Simulation summary

Crystal, Symmetry, Theory, Atomic volume [A^3/atom], experimental value
GeMnNa₂O₄, "Pc, #7", r2SCAN+U, 13.9, -
γ-MnO2, C2/m, r2SCAN+U, 9.7, volume 9.73 Å³/atom (diffraction)
BaCu₂Sb₂, "I4/mmm, #139", r²SCAN, 23.8, -
Cs₂S₃TeZn₃, "P2₁/c, #14", HSEsol, 27.4, -
elpasolite AlF₆K₂Li, -, r2SCAN+rVV10, 11.7, volume 12.06 Å³/atom (diffraction)
Ga₅Li₂, "P4/mmm, #123", r²SCAN, 16.5, -
antiperovskite Mn₄N, "Pm3̄m, #221", r²SCAN, 12.5, volume 11.57 Å³/atom (diffraction)
La₄O₄Se₃, "P1̄, #2", r2SCAN+rVV10, 21.0, "La4O4Se3 (Amm2): volume 21.02 Å³/atom (298 K, diffraction)"
BaCr₂OS₂, "P4/mmm, #123", r²SCAN, 18.3, -
Ac₂GeMgO₆, "Fm3̄m, #225", r²SCAN, 12.2, -
BaHfI₆, "P312, #149", HSE06+D3, 44.0, -
LuGa3, Pm-3m, r²SCAN, 18.0, volume 18.11 Å³/atom (diffraction)
C₂Co₁₆Ga₇Ti₈, "I4/mmm, #139", r²SCAN, 11.8, -
Al₂YbZn₂, "I4/mmm, #139", r²SCAN, 18.4, -
CuNa₂P, "Cmcm, #63", r2SCAN+rVV10, 19.1, volume 20.05 Å³/atom (diffraction)
Cu₃O₄, "P2₁/c, #14", GGA-PBE, 10.9, -
As₂Na₂Si, "Ibam, #72", GGA-PBE, 24.6, -
BaLa₂S₄, "I4̄2d, #122", r²SCAN, 25.8, -
V3IrN, R-3c, r²SCAN, 11.8, -
FeMoO₄, "I4̄m2, #119", r2SCAN+U, 26.4, -
BZT (Ba₃O₉Ta₂Zn), -, r2SCANh, 13.7, -
AgPSr, "P6₃/mmc, #194", HSEsol, 22.6, volume 23.09 Å³/atom (diffraction)
CsFeO2, P212121, r2SCAN+U, 18.7, -
Ca₂O₆OsV, "P2₁/c, #14", r2SCAN+U, 11.3, -